ordered Sc0.8Al0.2N in R-3m, rhombohedral by DFT-LDA (remark: doubtful: it includes the strain energy of another functional's geometry) → formation energy per atom -2.14 eV per atom
L12 Pt3Ni by AM05 (remark: doubtful: it includes the strain energy of another functional's geometry) → formation energy per atom -0.03 eV per atom
Bi2InSbTe6, sheet by r2SCAN meta-GGA → formation energy per atom -0.24 eV per atom
In4CdMgSe8 in F-43m, cubic by r2SCAN meta-GGA → formation energy per atom -0.81 eV per atom
SnAl2SrO6 in I-42m, tetragonal by r2SCAN meta-GGA → formation energy per atom -2.68 eV per atom
Al9Ni2Sr in P6/mmm, hexagonal by GGA-PBE → formation energy per atom -0.36 eV per atom
In3NSb2 in P3m1 by GGA-PBEsol → formation energy per atom 0.26 eV per atom
ordered WS0.5Se1.5, atomically thin sheet by DFT-LDA → formation energy per atom -0.66 eV per atom
V2Se5 in I4/mmm by RPBE (remark: doubtful: it includes the strain energy of another functional's geometry) → formation energy per atom -0.16 eV per atom
HgAc4CdGe2 in R-3m, rhombohedral by PET-OMat-S (machine-learned potential) → formation energy per atom -0.47 eV per atom
Co3Hf in R-3m, rhombohedral by GGA-PBEsol → formation energy per atom -0.22 eV per atom
ordered AlP0.6As0.4 in I-4m2, tetragonal by DFT-LDA → formation energy per atom -0.58 eV per atom
Co14GdTm3B6 in P6/mmm, hexagonal by PBE+U → formation energy per atom -0.42 eV per atom
As2Te2S in R3m, rhombohedral by DFT-LDA (remark: doubtful: it includes the strain energy of another functional's geometry) → formation energy per atom -0.05 eV per atom
HfZrCa2O6 in P4/mmm, tetragonal by SevenNet-l3i5 (machine-learned potential) → formation energy per atom -3.15 eV per atom
RbLaHf2S6 in P4/mmm by SCAN (remark: doubtful: it includes the strain energy of another functional's geometry) → formation energy per atom -1.87 eV per atom
Zn3Cd5S7Se in P3m1, trigonal by PET-OMat-S (machine-learned potential) → formation energy per atom -0.67 eV per atom
Ca2AsF in P-3m1 by GGA-PBE → formation energy per atom -1.84 eV per atom
tetragonal thallium indium ditelluride in I4/mcm, tetragonal by DFT-LDA → formation energy per atom -0.30 eV per atom
rutile molybdenum dioxide in P42/mnm, tetragonal by PW91 (remark: doubtful: it includes the strain energy of another functional's geometry) → formation energy per atom -1.87 eV per atom; vs experiment: formation enthalpy = -130 kcal/mol (tetragonal, TiO2 type, 298 K)
Mo2SSe2Te in P3m1, trigonal by rev-vdW-DF2 → formation energy per atom -0.59 eV per atom
InTlNa2 in F-43m, cubic by AM05 → formation energy per atom -0.11 eV per atom
Zn3Mg4O7 in Cm, monoclinic by GGA-PBEsol → formation energy per atom -2.21 eV per atom
PtMoS2Te2 in P3m1 by LAK (remark: doubtful: it includes the strain energy of another functional's geometry) → formation energy per atom -0.19 eV per atom
GeSb2Se4, atomically thin sheet by r²SCAN+rVV10 (remark: doubtful: it includes the strain energy of another functional's geometry) → formation energy per atom -0.19 eV per atom
Sn2Ag3Cu3 in Pm, monoclinic by GGA-PBEsol → formation energy per atom 0.12 eV per atom
CdAgCu in Imma by GGA-PBEsol → formation energy per atom 0.05 eV per atom
molybdenum mononitride in P63/mmc, hexagonal by AM05 (remark: doubtful: it includes the strain energy of another functional's geometry) → formation energy per atom -0.72 eV per atom; vs experiment: MoN (phase not stated): formation enthalpy = -70 kJ/mol
GaInAsP in Pmm2, orthorhombic by PET-OMAD-S (machine-learned potential) → formation energy per atom -0.25 eV per atom
In4GaAlP6 in Cm by PET-MAD-S 1.6 (machine-learned potential) → formation energy per atom -0.44 eV per atom
Sn2ZrTiO6 in P4mm by GGA-PBEsol → formation energy per atom -2.46 eV per atom
ZrTiO4 in P4/mmm by r2SCAN meta-GGA → formation energy per atom -3.32 eV per atom; vs experiment: ZrTiO4 (orthorhombic alpha-PbO2 type, disordered, Pbcn): formation enthalpy = -2015 kJ/mol, or -3.481 eV/atom (powder, 298 K, oxide-melt solution calorimetry with tabulated oxide enthalpies)